Calculated properties

rhombohedral RbBiSTe (R3m, rhombohedral) by DD-PBE0 -> theoretical band gap 2.00 eV
monoclinic Ag₂HgCl₂Br₂ (C2, monoclinic), +2.25% shear strain between [001] and [010] by GW (G₀W₀@r2SCAN) -> theoretical band gap 2.95 eV
PdGa (Pnma) by hybrid DFT (HSE06) -> theoretical band gap 0.00 eV
Pd2Ag3 (R-3m) by HISS -> theoretical band gap 0.00 eV
monoclinic Be₂Sn₂PAs₃ (C2, monoclinic), +1.5% biaxial strain in the (001) plane by DSH -> theoretical band gap 1.40 eV
cubic TaC, +2.25% shear strain between [001] and [110] by DFT (PBEsol) -> theoretical band gap 0.00 eV
tetragonal SiCl₄ (I4̄2m, tetragonal) by HSE06+D3 -> theoretical band gap 7.21 eV
orthorhombic Zr₂Hf₂CoIrSi₄ (C222, orthorhombic), on the lattice of Zr2Ta2CoIrSi4 by HSE12s -> theoretical band gap 0.00 eV
zinc-blende MgTe, -3.6% uniaxial strain along [001], other dimensions held by DSH -> theoretical band gap 3.82 eV; vs lab value: unstrained MgTe (F-43m): band gap = 3.5 eV (quoted in the Experimental column of Table 1)
rhombohedral ZnSnF₆ (R3̄, rhombohedral) by hybrid DFT (HSE06) -> theoretical band gap 6.27 eV
K2NiF2Br2 (C2/m) by HISS -> theoretical band gap 4.94 eV
monoclinic Cd₃ZnTe₄ (Pm, monoclinic) by HISS -> theoretical band gap 2.00 eV
rhombohedral Al₇As₂Sb₅ (R3m, rhombohedral), +2% uniaxial strain along [11-20] by hybrid DFT (HSE06) -> theoretical band gap 0.98 eV
monoclinic Ga₂AsSb (Cm, monoclinic) by CAM-B3LYP -> theoretical band gap 2.99 eV; vs lab value: GaAs0.5Sb0.5 (alloy, F-43m): band gap = 0.81 eV
B3NP2 (Imm2) by HLE17 -> theoretical band gap 1.50 eV
orthorhombic TiO₃ (Cmcm, orthorhombic) by rVV10 -> theoretical band gap 2.18 eV
tetragonal Cd₅OTe₄ (I4̄m2, tetragonal) by DFT (r2SCAN) -> theoretical band gap 0.85 eV
monoclinic TaNbPt₂ (C2/m, monoclinic) by r2SCAN+rVV10 -> theoretical band gap 0.00 eV
monoclinic K₂Na₂GeO₄ (C2/m, monoclinic) by TASK -> theoretical band gap 3.37 eV
ceria (CeO₂) (Fm3̄m, cubic), +1% biaxial strain in the (111) plane by DD-r2SCANH -> theoretical band gap 3.25 eV; vs lab value: unstrained CeO2 (Fm-3m): band gap = 3.2 eV (approximate value)
tetragonal Y₂ZrAs₃ (I4/mmm, tetragonal) by hybrid DFT (HSE06) -> theoretical band gap 0.00 eV
CsPbTlCl6 (P312), -1% biaxial strain in the (11-20) plane by HISS -> theoretical band gap 3.48 eV
rhombohedral Rb₃SbF₆ (R3, rhombohedral) by PBEsol+D3 -> theoretical band gap 4.31 eV
tetragonal Cu₂ZnGeTe₄ (I4̄2m, tetragonal), +0.75% uniaxial strain along [100] by hybrid DFT (HSE06) -> theoretical band gap 0.49 eV
CaCu3B (P4mm) by r2SCAN+rVV10 -> theoretical band gap 0.00 eV
tetragonal Mg₉InAl₂ (P4/mmm, tetragonal) by DFT (PBEsol) -> theoretical band gap 0.00 eV
trigonal Pb₅SnTe₆ (P3̄m1, trigonal) by DFT (LDA) -> theoretical band gap 0.56 eV
monoclinic CsLiO₂Cl (Cm, monoclinic) by hybrid DFT (HSE06) -> theoretical band gap 0.00 eV
CsI2 (C2/m), +1% biaxial strain in the (100) plane by DD-r2SCANH -> theoretical band gap 3.25 eV
Sr2Sn (Fm-3m), at 8 GPa by hybrid DFT (HSE06) -> theoretical band gap 0.61 eV
tetragonal Ag₂CdGeS₄ (I4̄2m, tetragonal), -1% uniaxial strain along [100] by DFT (r2SCAN) -> theoretical band gap 0.95 eV; vs lab value: unstrained Ag2CdGeS4 (orthorhombic, Pna2_1, Pna21): band gap = 2.32 eV
orthorhombic Hg₂Br₃I (Pmm2, orthorhombic) by GW (G₀W₀@r2SCAN) -> theoretical band gap 2.50 eV